Calculated properties

## ScZnCrO4 (space group Imma)
PBEsol+SOC results
maximum site-projected spin moment: 2.688 Bohr magnetons
largest orbital moment magnitude on any atom: 0.034 Bohr magnetons

## CaMn2NAs (space group #63)
PBEsol+U results
maximum site-projected spin moment: 4.099 Bohr magnetons

## Cu2VS4, sheet
vdW-DF-cx results
remark: doubtful: the smearing may have much effect on the result
maximum site-projected spin moment: 0.000 Bohr magnetons

## Cu4MnTe4 (space group #121)
sX-LDA results
maximum site-projected spin moment: 4.594 Bohr magnetons

## Ba2LaTaO6 (space group R-3), Te substituting for Ta, 1 in 4
r2SCAN+rVV10 results
maximum site-projected spin moment: 0.164 Bohr magnetons

## kagome-staircase nickel orthovanadate
vdW-DF-C09 results
maximum site-projected spin moment: 1.488 Bohr magnetons
lab value: ordered moment = 2.4 μB (single crystal, for Ni, 0.1 K, single-crystal neutron diffraction)

## MnNbO4 (space group #119), (100) surface plane, slab thickness = 3.9 Å
AM05 results
maximum site-projected spin moment: 3.603 Bohr magnetons

## NiTi2O5 (space group #63), (001) surface plane, slab thickness = 4.9 Å
DFT-PBEsol results
maximum site-projected spin moment: 1.509 Bohr magnetons

## Sr2MgRhO6 (space group #87), (100) surface plane, slab thickness = 5.5 Å
DFT-HSE06 results
remark: not the ground state
maximum site-projected spin moment: 1.018 Bohr magnetons

## CuSeO4 (space group P-1), F substituting for O (site 2 of 4), 1 in 24
DFT-PBEsol results
maximum site-projected spin moment: 0.608 Bohr magnetons

## FrRuF6 (space group #166), (11-20) surface plane, slab thickness = 12.2 Å
DFT-HSE06 results
maximum site-projected spin moment: 1.895 Bohr magnetons

## GdTlSe2 (space group #166), (11-20) surface plane, slab thickness = 4.1 Å
LDA+U+SOC results
maximum site-projected spin moment: 6.857 Bohr magnetons
largest orbital moment magnitude on any atom: 0.009 Bohr magnetons